DFT results

[r2SCAN+rVV10] strontium zinc oxide (Pnma, no. 62): volume = 13.6 Å³/atom; vs lab value: volume 13.90 Å³/atom (diffraction)
[DFT-r2SCAN] Li2HfO3 (C2/c), (131) surface: ionization energy = 5.78 eV
[DFT-r2SCAN] C2 Li1 S2 Ta3 (R3̄m, no. 166): volume = 13.1 Å³/atom
[r2SCAN+rVV10] Mo1 Na1 Pb12 S14 (R3̄, no. 148): formation energy = -0.69 eV/atom
[r2SCAN+rVV10] Be1 Te3 Zn2 (Cc, no. 9): net magnetic moment = 0.00 μB/atom
[DFT-r2SCAN] Be1 Bi1 H1 Sr1 (P6₃mc, no. 186): formation energy = -0.51 eV/atom
[DFT-r2SCAN] Li2 N5 Ti4 (P3̄m1, no. 164): shear modulus = 159 GPa, Young's modulus = 373 GPa
[DFT-r2SCAN] Mg6 O8 Pd1 (Fm3̄m, no. 225): volume = 9.9 Å³/atom
[r2SCAN+rVV10] Na2ZnSiTe4 (I-4): net magnetic moment = 0.00 μB/atom
[DFT-r2SCAN] AlV3O9 (C2/c), (001) surface: surface energy = 0.60 J/m2
[DFT-r2SCAN] Ag2 Hg1 O4 Si1 (I4̄, no. 82): formation energy = -1.22 eV/atom
[r2SCAN+rVV10] Cs2 F6 Ga1 In1 (R3̄m, no. 166): volume = 20.1 Å³/atom